r2SCAN gives CrNi₂Pd in #123 a volumetric mass density of 9.297 g/cm3, an average nearest-neighbor distance ⟨dNN⟩ of 2.588 angstrom, an a-axis length of 3.679 angstrom, a length of lattice vector c of 3.640 angstrom and an average Ni-site bond length (12 nearest neighbors) of 2.592 angstrom. r2SCAN predicts that AgCuIn₂Se₄ in #121 has a volumetric mass density of 5.678 g/cm3, an average nearest-neighbor distance ⟨dNN⟩ of 2.494 angstrom, an a-axis length of 5.948 angstrom, a length of lattice vector c of 11.86 angstrom and an average Se-site bond length (4 nearest neighbors) of 2.576 angstrom. r2SCAN predicts that La₃ZnN₃ in #123 has a volumetric mass density of 6.847 g/cm3, an average nearest-neighbor distance ⟨dNN⟩ of 2.279 angstrom, an a-axis length of 3.778 angstrom, a length of lattice vector c of 8.903 angstrom and an average Zn-site bond length (2 nearest neighbors) of 1.942 angstrom. Measurements on HfNiGe (Pnma) find a = 6.5, b = 3.81, c = 7.29 Å (quoted from experiment, on the paper's own axes). r2SCAN predicts that HfNiGe in Pnma has a volumetric mass density of 11.38 g/cm3, an average nearest-neighbor distance ⟨dNN⟩ of 2.502 angstrom, an a-axis length of 6.482 angstrom, a length of lattice vector b of 3.844 angstrom, a length of lattice vector c of 7.260 angstrom and an average Hf-site bond length (11 nearest neighbors) of 2.853 angstrom. r2SCAN gives ZrTiSi₂O₈ in #21 a volumetric mass density of 4.184 g/cm3, an average nearest-neighbor distance ⟨dNN⟩ of 1.812 angstrom, an a-axis length of 5.171 angstrom, a length of lattice vector b of 9.582 angstrom, a length of lattice vector c of 5.178 angstrom and an average Si-site bond length (6 nearest neighbors) of 1.815 angstrom. PBEsol gives BaSr₃CaTe₅ in #8 a volumetric mass density of 4.951 g/cm3, an average nearest-neighbor distance ⟨dNN⟩ of 3.255 angstrom, an a-axis length of 15.51 angstrom, a length of lattice vector b of 4.678 angstrom, a length of lattice vector c of 11.46 angstrom and a cell angle beta (conventional cell) of 119.5 deg. In experiments on MoSi2 (tetragonal, I4/mmm), the density is 6.24 g/cm³ (X-ray density). r2SCAN gives MoSi₂ in #63 a volumetric mass density of 6.214 g/cm3, an average nearest-neighbor distance ⟨dNN⟩ of 2.578 angstrom, an a-axis length of 3.212 angstrom, a length of lattice vector b of 12.35 angstrom, a length of lattice vector c of 4.098 angstrom and an average Mo-site bond length (10 nearest neighbors) of 2.619 angstrom. r2SCAN gives YCo₄Ga in #216 a volumetric mass density of 7.801 g/cm3, an average nearest-neighbor distance ⟨dNN⟩ of 2.599 angstrom, an a-axis length of 6.951 angstrom and an average Y-site bond length (16 nearest neighbors) of 2.914 angstrom. r2SCAN predicts that MgGeAs₂ in #122 has a volumetric mass density of 4.158 g/cm3, an average nearest-neighbor distance ⟨dNN⟩ of 2.482 angstrom, an a-axis length of 5.957 angstrom, a length of lattice vector c of 11.11 angstrom and an average distance from As to its 4 nearest neighbors of 2.525 angstrom. HSE06 predicts that Ca₂AuBi in #225 ((001) plane strained biaxially by -1.5%) has a volumetric mass density of 7.505 g/cm3, an average nearest-neighbor distance ⟨dNN⟩ of 3.269 angstrom, a minimum distance from Au to its nearest neighbors of 3.269 angstrom, a d_max from Au to its first coordination shell of 3.269 angstrom and an out-of-plane strain normal to (001) of 0.615 %. r2SCAN predicts that CdBeSeTe in #156 has a volumetric mass density of 5.301 g/cm3, an average nearest-neighbor distance ⟨dNN⟩ of 2.437 angstrom, an a-axis length of 4.127 angstrom, a length of lattice vector c of 13.93 angstrom and an average Be-site bond length (4 nearest neighbors) of 2.426 angstrom. r2SCAN gives Ta4CuAg3Al4 in P2/m a volumetric mass density of 10.69 g/cm3, an average nearest-neighbor distance ⟨dNN⟩ of 2.649 angstrom, an a-axis length of 5.119 angstrom, a length of lattice vector b of 5.188 angstrom, a length of lattice vector c of 7.130 angstrom and a cell angle beta (conventional cell) of 90.58 deg. r2SCAN gives Sn₃SiGe₃C₃ in #8 a volumetric mass density of 6.020 g/cm3, an average nearest-neighbor distance ⟨dNN⟩ of 2.149 angstrom, an a-axis length of 20.75 angstrom, a length of lattice vector b of 3.398 angstrom, a length of lattice vector c of 5.139 angstrom and a cell angle beta (conventional cell) of 103.7 deg. HSE06 gives BaFeSO in P21/m a volumetric mass density of 5.007 g/cm3, an average nearest-neighbor distance ⟨dNN⟩ of 2.305 angstrom, an a-axis length of 4.075 angstrom, a length of lattice vector b of 6.224 angstrom, a length of lattice vector c of 6.630 angstrom and a cell angle beta (conventional cell) of 107.9 deg. r2SCAN gives TaGeSi in #107 a volumetric mass density of 10.19 g/cm3, an average nearest-neighbor distance ⟨dNN⟩ of 2.718 angstrom, an a-axis length of 3.326 angstrom, a length of lattice vector c of 8.296 angstrom and an average Ta-site bond length (12 nearest neighbors) of 2.833 angstrom. r2SCAN predicts that MgSrF₂ in #166 has a volumetric mass density of 3.278 g/cm3, an average nearest-neighbor distance ⟨dNN⟩ of 2.312 angstrom, an a-axis length of 3.677 angstrom, a length of lattice vector c of 19.46 angstrom and an average Mg-site bond length (6 nearest neighbors) of 2.256 angstrom.